Computed values

| Compound | Symmetry | System | Method | Volume [Å^3/atom] | measured |
|---|---|---|---|---|---|
| monoclinic Ti4MoWAl6 | C2/m | - | EAM (force field) | 17.4 | - |
| 2H-ScCuO2 | P63/mmc | -3% uniaxial strain along [1-100] | PBEsol | 12.3 | unstrained ScCuO2 (P63/mmc): volume = 12.79 Å³/atom (250 K, diffraction) |
| cubic Nb2WAl | Fm-3m | - | PET-OMAD-S (machine-learned potential) | 16.5 | - |
| trigonal AgAlSe2 | P3m1 | - | PBEsol | 20.9 | AgAlSe2 (I-42d): volume = 23.83 Å³/atom (diffraction) |
| GaB2NP2 | P3m1 | - | PBEsol+D4+SOC | 11.5 | - |
| C-type Lu2Si2O7 | - | - | mBEEF | 12.6 | volume = 12.51 Å³/atom (293 K, diffraction) |
| monoclinic Cs5H3F2 | C2/m | - | rev-vdW-DF2 | 30.0 | - |
| Hf2InC | R3m | - | HSE06 | 17.7 | - |